OsPdAl2 intermetallic [P4/mmm, no. 123]
functional: r2SCAN
total magnetic moment per atom: 0.00 μB/atom

AgBi3 intermetallic [Imm2, no. 44]
functional: r²SCAN+D4
total magnetic moment per atom: 0.00 μB/atom

Sr2TiSi2O8 [P4bm]
functional: HSE06
volume: 13.8 Å³/atom
measured: volume = 13.38 Å³/atom (293 K, diffraction)

Sc2Sn2O7 (scandium tin oxide) [P2_1/m, no. 11], (12-3)-oriented surface
functional: r²SCAN+rVV10
remark: perhaps lowered by a distortion
γ_surf: 0.93 J m-2

Ag2O6PV [C2/m, no. 12]
functional: HSE06
theoretical band gap: 3.46 eV

Ge2La6SbTe3 [C2/m, no. 12]
functional: r²SCAN+rVV10
bulk modulus K: 58 GPa

TaFeP [Pnma]
functional: r2SCAN
total magnetic moment per atom: 0.00 μB/atom

eta-Mn3N2 [I4/mmm]
functional: r2SCAN
ρ: 6.05 g cm⁻³
decomposition energy (negative if stable): -57 meV/atom
energy of cohesion: 4.44 eV per atom
Fermi-level density of states: 0.28 per eV per atom